First-principles data

Mg2Hg2Te3Se (Pm) | r2SCAN meta-GGA | volume 32.7 Å³ per atom
AgCeSi$_2$ (Cmcm) | PET-OMat-S (machine-learned potential) | volume 19.4 Å³ per atom
NbS2F2 (P-1) | r2SCAN+D3(BJ)-ATM+SOC | volume 16.7 Å³ per atom
Ga$_2$O$_4$Sr (Fd$\bar{3}$m) | DFT (PBEsol) | volume 12.6 Å³ per atom [expt.: Ga2O4Sr (P21/c): volume 14.42 Å³/atom (diffraction)]
ZnCN2 (R-3m) | DFT (PBEsol) | volume 10.5 Å³ per atom [expt.: ZnCN2 (I-42d): volume 13.16 Å³/atom (293 K, diffraction)]
CdHg$_5$S$_2$Se$_4$ (P1) | PET-OMAD-S (machine-learned potential) | volume 27.5 Å³ per atom
GaInS$_2$ (I4/mcm) | r2SCAN meta-GGA | volume 23.5 Å³ per atom
CdMg$_3$Se$_9$Zn$_5$ (P31m) | DFT (PBEsol) | volume 24.2 Å³ per atom
F$_6$HgPb$_2$ (Immm) | HSE06 hybrid DFT | volume 16.5 Å³ per atom
InRh$_5$Sc$_4$ (P4/mmm) | DFT (PBEsol) | volume 16.2 Å³ per atom
SnSiGe2 (Imm2) | r2SCAN meta-GGA | volume 24.9 Å³ per atom
IrO$_4$Sc (P2$_1$/c) | r2SCAN+rVV10 | volume 11.0 Å³ per atom
Cd$_4$HgSe$_2$Te$_3$ (R3m) | r2SCAN meta-GGA | volume 32.7 Å³ per atom
SrYAgSSe2 (Cmcm) | PET-OMat-S+D3(BJ) (machine-learned potential) | volume 23.6 Å³ per atom
Ag$_2$F$_5$H$_2$ (Immm) | DFT (PBEsol) | volume 13.0 Å³ per atom
AsAuC$_2$Ti$_4$ (P$\bar{6}$m2) | DFT (PBEsol) | volume 13.2 Å³ per atom
Ge$_3$Sc$_4$SiTi$_4$ (I4mm) | r2SCAN meta-GGA | volume 18.5 Å³ per atom
half-Heusler TiNiGe (F-43m) | HSE06 hybrid DFT | volume 14.7 Å³ per atom
Co$_{12}$IrNb$_8$Ru$_3$ (R$\bar{3}$m) | r2SCAN meta-GGA | volume 13.2 Å³ per atom
PdTaV$_4$ (Cmmm) | optPBE-vdW | volume 14.6 Å³ per atom
AgCuY (I4mm) | DFT (PBEsol) | volume 18.8 Å³ per atom
BaPt$_2$Zn$_2$ (I4/mmm) | DFT (PBEsol) | volume 20.3 Å³ per atom
GeMn$_4$Sc$_4$Si$_3$ (Pm) | HSE06 hybrid DFT | volume 17.7 Å³ per atom
Ag$_2$In$_2$STe$_3$ (C2) | DFT (PBEsol) | volume 30.4 Å³ per atom
B$_2$BaCo$_2$ (I4/mmm) | DFT (PBEsol) | volume 14.5 Å³ per atom
MgPd$_2$Sc$_3$ (P4/mmm) | DFT (PBEsol) | volume 19.0 Å³ per atom
C$_2$Si$_3$Sn$_3$ (Pmm2) | MACE-MPA-0 (machine-learned potential) (remark: doubtful: it relaxed to a cell whose proportions differ from the given one's by over 8%) | volume 19.6 Å³ per atom
Ni$_2$SiSr (Pmmn) | DFT (PBEsol) | volume 18.0 Å³ per atom
Co$_3$Ni$_2$PtRh$_2$ (Cm) | DFT (PBEsol) | volume 12.0 Å³ per atom
Ge$_2$RuW (Fm$\bar{3}$m) | PET-MAD-S 1.6 (machine-learned potential) | volume 14.3 Å³ per atom
Ti$_2$V$_3$W (R$\bar{3}$m) | PET-OMAD-S (machine-learned potential) | volume 14.9 Å³ per atom
InScZr (P6$_3$/mmc) | r2SCAN meta-GGA | volume 22.5 Å³ per atom